[vdW-DF-cx] MgGeP2 (Pna21, #33): heat of formation = -0.27 eV per atom
[DFT-PBE] beta-AlNi, ε_biax = -0.8% in the (111) plane: computed VBM–CBM gap = 0.00 eV; vs experiment: unstrained AlNi (CsCl structure, Pm-3m): band gap = 0 eV (metallic, no gap)
[HSE06@PBE] Sn3Se5S, sheet, +3% biaxial strain in its plane (remark: doubtful: the k-points may have missed a band edge, or a crossing of bands): VBM depth below vacuum = 6.80 eV
[DFT-PBEsol] SnSiGe2 (R3m, #160) (remark: doubtful: it includes the strain energy of another functional's geometry): energy measured from that of the P3m1 ordering with an unlike-pair fraction of 33% = 0.446 meV per atom
[DFT-PBE] InScY2N4 (P2/m, #10), ε_biax = -1.6% in the (001) plane: hole effective mass (harmonic mean over directions) = 0.452 m0
[DFT-PBEsol] Hf5C4N (R-3m, #166), ε_biax = +3.6% in the (0001) plane: electronic density of states near the Fermi level (within about 0.2 eV) = 0.148 states/eV per atom, energy relative to the unstrained structure = 51.49 meV per atom, average in-plane stress (tensile positive) = 18.11 GPa
[HSE06@PBE] HfSn3S8 (R-3m): computed VBM–CBM gap = 1.54 eV
[DFT-r2SCAN] ZrWC2 (Pmm2): volume = 11.9 Å3/atom
[DFT-PBEsol] VTaO5 (I4mm, #107): volume = 16.9 Å3/atom; vs experiment: VTaO5 (Pnma): volume = 16.19 Å³/atom (diffraction)
[DFT-PBE] Rh2S3 (R-3c), at 6 GPa: lowest Γ-point phonon frequency excluding acoustic modes (imaginary reported as negative) = 165.0 cm-1
[DFT-r2SCAN] Sn3Ge5 (P3m1, #156), +0.75% uniaxial deformation along [11-20]: electronic density of states near the Fermi level (within about 0.2 eV) = 0.120 states/eV per atom
[GLLB-SC] GeSiN2O (Cc, #9), +2% uniaxial deformation along [010] (remark: doubtful): hole effective mass (harmonic mean over directions) = 5.158 m0